Sc$_4$NiPd$_2$Zn [R$\bar{3}$m]
functional: GGA-PBEsol
volume: 17 Å³ per atom

ZrSn$_2$PtSe$_8$ [P2/m]
functional: vdW-DF2
volume: 29 Å³ per atom

Pb2Cd2SSe3 [P3m1]
functional: GGA-PBEsol
volume: 32 Å³ per atom

ordered Y$_2$AuIn$_{0.5}$Ga$_{0.5}$ [R$\bar{3}$m]
functional: PET-OMat-S (machine-learned potential)
volume: 24 Å³ per atom

AgIn$_6$Bi [P4/mmm]
functional: HSE
volume: 26 Å³ per atom

Pd$_6$AuPt [P4/mmm]
functional: r²SCAN
volume: 15 Å³ per atom

CsCl-type TiPd
functional: GGA-PBEsol
volume: 15 Å³ per atom
measured: volume 16.08 Å³/atom (diffraction)

BaB$_2$PbO$_6$ [R$\bar{3}$]
functional: B1WC
volume: 13 Å³ per atom

Sc$_6$S$_2$OSe$_6$ [Imm2]
functional: GGA-PBEsol
volume: 29 Å³ per atom

ZrTaTi$_6$ [Amm2]
functional: MACE-MPA-0 (machine-learned potential)
volume: 18 Å³ per atom

NaAgBaFeV$_2$O$_8$ [P3m1]
functional: PET-OMAD-S (machine-learned potential)
volume: 13 Å³ per atom

CN6O [Pnma]
functional: r2SCAN+D3(BJ)
volume: 13 Å³ per atom
measured: volume 13.58 Å³/atom (150 K, diffraction)